Calculated properties

## Br1 Te1 (C2/m), scheme: MBD, parts: chains
HSE06+MBD results
HSE06+MBD chain binding energy: 123 meV/Å

## Fe4 Ge2 Y1 (Pnnm), spin-paired calculation
r2SCAN results
mass density: 7.94 g cm⁻³
crystal binding energy relative to isolated atoms: 4.28 eV per atom
density of states at the Fermi level: 1.554 per eV per atom

## Hf1 O3 Zn1 (R-3c)
r2SCAN results
mass density: 8.21 g cm⁻³
energy above the lowest-energy combination of other phases: 79 meV per atom
crystal binding energy relative to isolated atoms: 6.13 eV per atom

## Cu1 Ir1 Mg2 O6 (P2<sub>1</sub>/c)
r2SCAN+U results
shear modulus μ: 64 GPa
Young's modulus E: 166 GPa

## L21 Fe<sub>2</sub>TiSi
HSE06 results
calculated bandgap: 1.93 eV
lab value: Fe2TiSi (full Heusler L2_1, Fm-3m): band gap 0.4 eV (film, 300 K, optical absorption)

## Nb4FeP (P4/mcc), (001) surface
r2SCAN results
surface formation energy: 2.30 J m⁻²

## Nd3Ni2Al5 (Immm)
r2SCAN results
remark: 4f moments left out
net magnetic moment μ: 0.00 μ_B/atom

## As2 Ca1 Pd5 (Immm)
r2SCAN results
volume: 17.6 A^3/atom

## Ce1 Fe2 H6 (Cmmm)
r2SCAN results
shear modulus μ: 56 GPa
Young's modulus E: 139 GPa

## MgAu2In2 (Pmmn)
r2SCAN results
volume: 21.2 A^3/atom

## As1 O1 Y1 Zn1 (P4/nmm)
r2SCAN+rVV10 results
enthalpy of formation: -2.06 eV per atom

## P4O7Se (P-1)
r2SCAN+D4 results
shear modulus μ: 7 GPa
Young's modulus E: 18 GPa

## Al1 Cr4 Cu1 S8 (F-43m)
r2SCAN results
volume: 17.5 A^3/atom

## BaSi (Cmcm)
r2SCAN results
volume: 31.6 A^3/atom
lab value: volume 30.97 Å³/atom (diffraction)

## B1 P1 Si2 (I-42d)
r2SCAN results
enthalpy of formation: -0.20 eV per atom

## Au2 Ge1 S2 Se1 (Cmc2<sub>1</sub>)
r2SCAN+rVV10 results
shear modulus μ: 13 GPa
Young's modulus E: 34 GPa